Simulation summary

Task: estimate the r2SCAN+rVV10 result for GaB2N2As [No. 42].
Answer: unit cell dimension a 6.227 Å, b 9.441 Å, lattice parameter c 5.016 Å, density 4.376 g/cc and mean nearest-neighbour (NN) spacing 1.623 Å

Q: What does r2SCAN meta-GGA give for InIr2B [No. 63] (-0.5% strain applied along the [010] axis)?
A: The unit cell dimension a is 2.930 Å, the b is 13.04 Å, the lattice parameter c is 5.777 Å, the density is 15.35 g/cc, the mean nearest-neighbour (NN) spacing is 2.361 Å and the minimum distance from In to its nearest neighbors is 2.864 Å.

Task: estimate the r2SCAN+D3(BJ) result for 1T-Nb2CS2 [P-3m1] (at 0.5 GPa).
Answer: unit cell dimension a 3.268 Å, lattice parameter c 8.523 Å, density 5.517 g/cc, mean nearest-neighbour (NN) spacing 2.332 Å, minimum distance from C to its nearest neighbors 2.230 Å and longest center-to-vertex distance in the C coordination polyhedron 2.230 Å
As measured, Nb2CS2 (P-3m1) at ambient pressure has a = 3.269, c = 8.547 Å (diffraction).

Q: What does r2SCAN meta-GGA give for Al4GaNP4 [Imm2] (-1% uniaxial strain along [001])?
A: The unit cell dimension a is 3.750 Å, the b is 18.83 Å, the lattice parameter c is 5.144 Å, the density is 2.885 g/cc, the mean nearest-neighbour (NN) spacing is 2.185 Å and the minimum distance from Ga to its nearest neighbors is 2.171 Å.

Q: What does r2SCAN meta-GGA give for AgK2Cl [No. 63]?
A: The unit cell dimension a is 4.505 Å, the b is 25.85 Å, the lattice parameter c is 4.651 Å, the density is 2.716 g/cc, the mean nearest-neighbour (NN) spacing is 3.026 Å and the minimum distance from Cl to its nearest neighbors is 3.101 Å.

Q: What does DFT (PBEsol) give for AsSbSeTe2 [No. 5]?
A: The unit cell dimension a is 10.28 Å, the b is 7.906 Å, the lattice parameter c is 7.184 Å, the density is 6.256 g/cc, the mean nearest-neighbour (NN) spacing is 2.619 Å and the β angle of the conventional unit cell is 105.1 degrees.

Task: estimate the r2SCAN+D3(BJ) result for Pt2TiS5Se [No. 8] (+1.5% strain applied along the [100] axis).
Answer: unit cell dimension a 12.98 Å, b 3.521 Å, lattice parameter c 7.955 Å, density 6.396 g/cc, mean nearest-neighbour (NN) spacing 2.381 Å and minimum distance from Ti to its nearest neighbors 2.338 Å

Q: What does HSE06 hybrid DFT give for Y4C3 [No. 220] (under an applied pressure of 4.5 GPa)?
A: The unit cell dimension a is 7.731 Å, the density is 5.630 g/cc, the mean nearest-neighbour (NN) spacing is 2.410 Å, the minimum distance from Y to its nearest neighbors is 2.410 Å, the longest center-to-vertex distance in the Y coordination polyhedron is 2.410 Å and the relative volume change is -4.669 %.